Experimentally, Ta3N5 (Cmcm) has a volume of 12.73 Å³/atom (diffraction).
Task: estimate the DFT-PBEsol result for Ta3N5 (Cmcm, #63).
Answer: cell volume per atom 12.7 A^3/atom